Simulation summary

* titanium disilicide (TiSi2) in C2/c, substitutional Nb impurity at the Ti site, sublattice concentration 1/10: r²SCAN length of lattice vector a 3.527 Å, unit-cell edge length b 13.54 Å, c-axis length 3.574 Å, mean dopant-site bond length (CN = 10) 2.690 Å, change in cell volume per atom 0.498 %
* Ge4Si3 in Cm, substitutional Al impurity at the Ge site (site 6 of 8), sublattice concentration 1/24: r²SCAN length of lattice vector a 17.19 Å, unit-cell edge length b 3.934 Å, c-axis length 9.646 Å, mean dopant-site bond length (CN = 4) 2.441 Å, change in cell volume per atom 0.246 %
* strontium tetraborate (SrB4O7) in Pmn2_1, substitutional H impurity at the O site (site 3 of 4), sublattice concentration 1/28: HSE length of lattice vector a 10.77 Å, unit-cell edge length b 4.444 Å, c-axis length 4.220 Å, mean dopant-site bond length (CN = 2) 1.597 Å, change in cell volume per atom 0.579 %
* Cs3NaPb4 in P2_1/m, substitutional Sn impurity at the Pb site (5-fold site), sublattice concentration 1/16: r²SCAN length of lattice vector a 7.451 Å, unit-cell edge length b 11.13 Å, c-axis length 9.493 Å, mean dopant-site bond length (CN = 5) 3.154 Å, change in cell volume per atom -0.279 %
* orthorhombic iron disilicide, substitutional Cd impurity at the Si site (site 2 of 2), 6.25% Cd-doped: r²SCAN length of lattice vector a 9.908 Å, unit-cell edge length b 7.840 Å, c-axis length 7.849 Å, mean dopant-site bond length (CN = 9) 2.572 Å, change in cell volume per atom 3.978 %
* β-lutetium pyrosilicate, substitutional Sc impurity at the Lu site, 10% Sc-doped: HSE length of lattice vector a 6.738 Å, unit-cell edge length b 8.833 Å, c-axis length 4.725 Å, mean dopant-site bond length (CN = 6) 2.140 Å, change in cell volume per atom -0.980 %
* CsCl-type CoGa, substitutional Ge impurity at the Co site, sublattice concentration 1/16: r²SCAN length of lattice vector a 2.884 Å, mean dopant-site bond length (CN = 8) 2.635 Å
* Mn2Fe2Ni3 in I4mm: GGA-PBEsol (remark: doubtful) length of lattice vector a 2.436 Å, c-axis length 24.57 Å
* HfNbTi3C5 in I4mm: r²SCAN length of lattice vector a 3.141 Å, c-axis length 22.07 Å
* Ga3AlP3As in Pmm2, Pb substituting for Al, 1 in 4: r²SCAN length of lattice vector a 3.919 Å, unit-cell edge length b 3.935 Å, c-axis length 11.14 Å, mean dopant-site bond length (CN = 4) 2.688 Å, change in cell volume per atom 2.668 %
* HMnNiO3 in Cmc2_1, substitutional Al impurity at the Mn site, sublattice concentration 1/4: HSE length of lattice vector a 2.838 Å, unit-cell edge length b 14.50 Å, c-axis length 5.271 Å, mean dopant-site bond length (CN = 5) 1.873 Å, change in cell volume per atom -1.522 %
* In5P2AsSb2 in F222: r²SCAN length of lattice vector a 6.208 Å, unit-cell edge length b 6.209 Å, c-axis length 30.98 Å
* Hf3Rh2PdGaAl2 in Cm: r²SCAN length of lattice vector a 7.264 Å, unit-cell edge length b 12.45 Å, c-axis length 3.359 Å
* VWMoMn in F-43m, Sb substituting for V, 1 in 8: r²SCAN (remark: doubtful: the cells may be in different spin or electronic states, so their differences needn't come from the stated change) length of lattice vector a 6.167 Å, mean dopant-site bond length (CN = 8) 2.737 Å, change in cell volume per atom 6.438 %
* GaAl5N6 in P3m1: r²SCAN length of lattice vector a 3.118 Å, c-axis length 15.05 Å
* V2AlC MAX phase in P63/mmc: r²SCAN length of lattice vector a 2.887 Å, c-axis length 13.12 Å; vs expt.: a = 2.914, c = 13.141 Å (polycrystal, powder X-ray diffraction)
* Y2Ir4NiGa3 in C222, substitutional Ge impurity at the Ga site (4-fold site), sublattice concentration 1/9: r²SCAN length of lattice vector a 5.805 Å, unit-cell edge length b 5.815 Å, c-axis length 10.32 Å, mean dopant-site bond length (CN = 4) 2.433 Å, change in cell volume per atom 0.214 %
* Pt2In3 in P-3m1: r²SCAN length of lattice vector a 4.567 Å, c-axis length 5.587 Å, mass density 12.09 g/cm^3, average nearest-neighbour interatomic distance 2.738 Å, closest atom–atom distance 2.726 Å; vs expt.: a = 4.53, c = 5.51 Å (D5_13)
* FeNi2 in Cmcm: r²SCAN length of lattice vector a 3.488 Å, unit-cell edge length b 10.63 Å, c-axis length 3.553 Å, mass density 8.729 g/cm^3, average nearest-neighbour interatomic distance 2.460 Å, closest atom–atom distance 2.444 Å; vs expt.: FeNi2 (awaruite, Pm-3m): density = 8.1 g/cm³ (natural mineral, specific gravity, minor Co, S and SiO2)
* Nb3Ru4Cu in I4/mmm: r²SCAN length of lattice vector a 4.423 Å, c-axis length 12.29 Å, mass density 10.31 g/cm^3, average nearest-neighbour interatomic distance 2.638 Å, closest atom–atom distance 2.616 Å
* tungstenite (tungsten disulfide) in P6_3/mmc, substitutional Gd impurity at the W site, sublattice concentration 1/8: rVV10 length of lattice vector a 3.300 Å, c-axis length 12.36 Å, mean dopant-site bond length (CN = 6) 2.625 Å, change in cell volume per atom 4.393 %
* InGaS3 in P6_1, substitutional Se impurity at the S site (site 2 of 3), sublattice concentration 1/18: HSE length of lattice vector a 6.819 Å, c-axis length 18.18 Å, mean dopant-site bond length (CN = 3) 2.587 Å, change in cell volume per atom 0.522 %
* TiNbSi in P31m: r²SCAN length of lattice vector a 6.800 Å, c-axis length 3.561 Å
* Cd4Al6O12Te in I-43m, substitutional Si impurity at the Al site, sublattice concentration 1/12: r²SCAN length of lattice vector a 8.992 Å, mean dopant-site bond length (CN = 4) 1.634 Å, change in cell volume per atom 0.499 %
* SnHgS2 in P3m1: r²SCAN length of lattice vector a 3.656 Å, c-axis length 9.701 Å
* TaWS3Se in P1, substitutional Cl impurity at the Se site (next to 2 Ta and 1 W), sublattice concentration 1/4: r2SCAN+D3(BJ) length of lattice vector a 3.265 Å, unit-cell edge length b 5.671 Å, c-axis length 12.80 Å, mean dopant-site bond length (CN = 3) 2.500 Å, change in cell volume per atom -1.021 %
* Hf3Ni4As4 in P1, substitutional Si impurity at the As site (site 1 of 4), sublattice concentration 1/12: r²SCAN length of lattice vector a 3.786 Å, unit-cell edge length b 6.369 Å, c-axis length 7.169 Å, mean dopant-site bond length (CN = 7) 2.504 Å, change in cell volume per atom -0.474 %
* IrCu in Pmmn: r²SCAN length of lattice vector a 2.682 Å, unit-cell edge length b 4.358 Å, c-axis length 4.515 Å, mass density 16.09 g/cm^3, average nearest-neighbour interatomic distance 2.616 Å, average nearest-neighbor distance around Cu (CN = 12) 2.653 Å
* LaPt4Au8 in I4/mmm: r²SCAN length of lattice vector a 9.229 Å, c-axis length 5.667 Å
* Sr3ZnPtO6 in R-3c: r²SCAN length of lattice vector a 9.601 Å, c-axis length 11.24 Å; vs expt.: a = 9.627, c = 11.229 Å (293 K, diffraction)
* Mo4S2Se3Te3 in P1, substitutional Sb impurity at the Te site (site 2 of 3), sublattice concentration 1/6: r2SCAN+D3(BJ) length of lattice vector a 3.324 Å, unit-cell edge length b 5.786 Å, c-axis length 13.83 Å, mean dopant-site bond length (CN = 3) 2.762 Å, change in cell volume per atom -0.853 %
* Y2MnIr4Si3 in P-4m2: r²SCAN (remark: not the ground state) length of lattice vector a 4.064 Å, c-axis length 10.18 Å